Calculated properties

formula & symmetry & system & theory & remark & result & measured \\
\hline
TaNbV2O10 & Pm & (100) biaxial strain, ε = +2.4% & r2SCAN & without LO-TO splitting & highest optical phonon frequency at Γ 953 cm⁻¹ & - \\
Na2LaYO4 & C2/m & [100] axis strained by -3%, remaining dimensions unchanged & LDA (VWN) & - & effective mass of electrons 0.47 m_e & - \\
AuCuSn2 & P-3m1 & - & PET-OMat-S (machine-learned potential) & - & cell volume per atom 21.6 Å³/atom & - \\
MoVS3Te & P3m1 & - & LDA & - & maximum local spin moment 0.001 μ_B & - \\
zinc-blende HfC & - & at p = 8 GPa & MS2 & - & cell volume per atom 15.1 Å³/atom & - \\
Sr2ZnWO6 & P21/c & +0.75% uniaxial strain along [010] & PBEsol & - & cell volume per atom 12.5 Å³/atom & unstrained Sr2ZnWO6 (P21/c): volume = 12.52 Å³/atom (diffraction) \\
Ti4Co7Ge6 & Im-3m & - & LDA & doubtful: it includes the strain energy of another functional's geometry & formation energy from the elements -0.63 eV per atom & - \\
Co8SiGe3 & Imm2 & at p = 4 GPa & PBEsol & - & cell volume per atom 10.7 Å³/atom & - \\
Nb2TiWO8 & Cm & at p = 3 GPa & r2SCAN & doubtful: the cells may differ in a second way, such as a distortion that only some of them made, so their differences needn't come from the stated change & maximum distance from W to its first-shell neighbors 2.244 angstrom; volumetric strain -4.094 % & - \\
LiEuGdTe3 & Pnma & - & PBE+U & - & formation energy from the elements -1.62 eV per atom & - \\
Al2PAs & Cm & +0.5% uniaxial deformation along [100] & LAK & doubtful: it includes the strain energy of another functional's geometry & E_strained − E_unstrained -0.435 meV/atom & - \\
VN & P63mc & - & WC & doubtful & density of states within about 0.2 eV of the Fermi energy 0.471 states/eV per atom; average Fermi velocity 2.309 10⁵ m/s & - \\
Sn4S5Se3 & - & nanosheet & PBE & - & computed minimum direct band gap 1.071 eV & - \\
CaSrTi2O6 & Pmm2 & - & r2SCAN+rVV10 & - & formation energy from the elements -3.50 eV per atom & - \\
Ti4H5 & P-42m & (001) biaxial strain, ε = +3% & CHGNet 0.3.0 (machine-learned potential) & - & E_strained − E_unstrained 0.621 meV/atom; average in-plane stress (tensile positive) 0.474 GPa & - \\
SnHfSi2O8 & Cmmm & - & MACE-MPA-0 (machine-learned potential) & - & bulk modulus K 233 GPa & - \\
Sn3GeO8 & C2/m & - & vdW-DF2 & - & formation energy from the elements -1.52 eV per atom & - \\
Nb2Mo & P-3m1 & - & PBEsol & - & density of states within about 0.2 eV of the Fermi energy 0.846 states/eV per atom & - \\
Au3Cu3Sn2 & P-6m2 & - & PBE & - & formation energy from the elements 0.03 eV per atom & - \\
NbWAl6 & P4/mmm & at p = 4 GPa & rev-vdW-DF2 & - & density of states within about 0.2 eV of the Fermi energy 0.429 states/eV per atom & - \\
MnFeCo3Ni3 & R-3m & (0001) biaxial strain, ε = +1.6% & PBEsol & - & perpendicular strain ε_⊥ along the (0001) normal -0.681 % & - \\
half-Heusler NbRuSb & F-43m & - & HSE06+SOC & - & computed minimum direct band gap 2.224 eV & - \\
RuCo2Ni2Si10 & I4mm & -1.5% biaxial strain in the (001) plane & SevenNet-0 (machine-learned potential) & - & E_strained − E_unstrained 1.029 meV/atom; average in-plane stress (tensile positive) -0.902 GPa & - \\
TaTiN2 & P4/mmm & - & PET-OMat-S (machine-learned potential) & - & cell volume per atom 10.3 Å³/atom & - \\
PdCo & R-3m & - & PBE & not the ground state & net magnetization 0.00 Bohr magnetons per atom & PdCo (phase not stated): saturation moment per atom = 1.16 μB \\
TaVNb2O10 & P1 & under biaxial strain of -4.5% in the (010) plane, other dimensions fixed & r2SCAN & - & computed band gap E_g 2.03 eV & - \\
AuCl & Fm-3m & - & SevenNet-0 (machine-learned potential) & - & cell volume per atom 22.5 Å³/atom & - \\
Zr4SSe7 & - & nanosheet, ε_biax = -1.5% in plane & r2SCAN & - & electron affinity 5.19 eV & - \\
Na2YAgBr6 & Fm-3m & - & r2SCAN & - & computed band gap E_g 3.12 eV & - \\
Ta3MoSi4 & Pm & - & PET-OMat-S (machine-learned potential) & - & lowest zone-centre optic mode frequency (negative when imaginary) 104.8 cm⁻¹ & - \\
Li2TiO3 & C2/c & (001) biaxial strain, ε = -1.6% & PBE & - & effective mass of electrons 1.00 m_e & - \\
Ba2ScNbO6 & Pmm2 & (010) biaxial strain, ε = -1.2% & PBEsol & - & unit-cell parameter a 4.035 angstrom; b lattice parameter 8.289 angstrom; lattice constant c 4.088 angstrom; density 6.176 g cm⁻³; mean distance to the closest neighbouring atom 2.133 angstrom; maximum distance from O to its first-shell neighbors 2.207 angstrom & - \\